First-principles data

SrPbZr2O6 (Pmm2)
functional: DFT-PBE
effective mass of electrons: 0.66 m0

indium gallium aluminum phosphide In2GaAl3P6 (Cm, #8)
functional: DFT-PBE
remark: doubtful
effective mass of electrons: 0.35 m0

scandium aluminum oxide ScAlO3 (R-3c, #167), at 5 GPa
functional: AM05
remark: doubtful: the differences between the cells may be largely numerical noise or rounding
effective mass of electrons: 2.03 m0

MnCdCu4Si2Se8 (Pm)
functional: DFT-PBE
effective mass of electrons: 0.09 m0

tungsten molybdenum oxide WMo3O12, freestanding sheet
functional: DFT (LDA)
effective mass of electrons: 0.30 m0

WAs2O7 (P21/c, #14), +2.4% biaxial strain in the (010) plane
functional: DFT (LDA)
effective mass of electrons: 1.07 m0

tungsten molybdenum oxide W2MoO9 (Cmmm, #65), -2% uniaxial strain along [100]
functional: DFT-PBE
remark: doubtful: the gap is so narrow that the bands may be inverted
effective mass of electrons: 0.23 m0

lead zirconium titanium oxide Pb2ZrTiO6 (Pmm2, #25), +2% uniaxial strain along [001]
functional: DFT (LDA)
effective mass of electrons: 0.32 m0

SnSi3O8 (C2, #5)
functional: DFT-PBE
effective mass of electrons: 0.71 m0

SnPbSeTe (Pmn21, #31), at 6 GPa
functional: TASK
effective mass of electrons: 0.17 m0

tetragonal BaTiO3 (P4mm), +1% uniaxial strain along [001], other dimensions held
functional: vdW-DF-cx
effective mass of electrons: 0.59 m0
observed: BaTiO3 (P4mm): electron mass 6.5 m_e (n-type)

Al5P2As3 (R3m, #160)
functional: DFT-PBE
effective mass of electrons: 0.33 m0

gallium scandium oxide GaScO3 (R3c, #161)
functional: DFT-PBEsol
effective mass of electrons: 0.48 m0

InAlMgO4 (R3m), +1.5% shear strain between [11-20] and [0001]
functional: r²SCAN+D3(BJ)-ATM
effective mass of electrons: 0.32 m0

thenardite (Na2SO4)
functional: DFT (LDA)
effective mass of electrons: 0.52 m0

SrMg2SnH8 (P-3m1)
functional: optB88-vdW
effective mass of electrons: 0.38 m0

Ta3SbO10 (Pmm2)
functional: DFT (LDA)
effective mass of electrons: 0.61 m0

rubidium mercury fluoride Rb2HgF4 (I4/mmm, #139), at 2 GPa
functional: DFT (r2SCAN)
effective mass of electrons: 0.61 m0

Mg2Cd4S3Se3 (P3m1, #156)
functional: DFT-PBEsol
effective mass of electrons: 0.13 m0

strontium zirconium lead oxide Sr2ZrPbO6 (I4/m, #87)
functional: DFT-PBE
effective mass of electrons: 0.39 m0

cadmium zinc telluride CdZnTe2 (R3m, #160)
functional: revTPSS
effective mass of electrons: 0.09 m0

Al2InGaS6 (P-6m2)
functional: DFT-PBEsol
remark: doubtful: the gap is so narrow that the bands may be inverted
effective mass of electrons: 0.08 m0

GeSnS2Se2 (P3m1, #156)
functional: optB88-vdW
remark: doubtful: the gap is so narrow that the bands may be inverted
effective mass of electrons: 0.38 m0

γ-InSe (R3m, #160), -1.6% uniaxial strain along [11-20]
functional: DFT (LDA)
remark: doubtful: the gap is so narrow that the bands may be inverted
effective mass of electrons: 0.05 m0
observed: unstrained InSe (layered, R3m): electron mass 0.124 m_e (single crystal, in the basal plane, 4 K, oscillatory magnetoabsorption with nonparabolicity fit)